Calculated properties

Task: estimate the HSE06 result for a neutral Ca-on-Ti antisite (site 2 of 2) in CaPbTi2O6 [P4mm] (40-atom cell) (remark: doubtful: the moment doesn't fit the electron count, so bands are partly filled on this k-mesh).
Answer: computed widest gap near the Fermi level 2.756 eV, computed gap between filled and empty levels 0.000 eV, net spin moment of the cell 1 μB and largest spin moment on one atom 0.311 μB

Q: What does HSE06 give for BaSrCa2Sb2O [I4mm]?
A: The computed widest gap near the Fermi level is 1.236 eV and the computed gap between filled and empty levels is 1.236 eV.

Task: estimate the HSE06 result for a neutral Te vacancy in CdHgTe2 [P3121] (36-atom cell).
Answer: computed widest gap near the Fermi level 1.449 eV and computed gap between filled and empty levels 1.449 eV

Q: What does TASK give for TaBiBa2O6 [R-3]?
A: The computed widest gap near the Fermi level is 3.543 eV and the computed gap between filled and empty levels is 3.543 eV.
Experimentally, TaBiBa2O6 (R-3) has a band gap of 3.2 eV (film, 40 nm, optical absorption).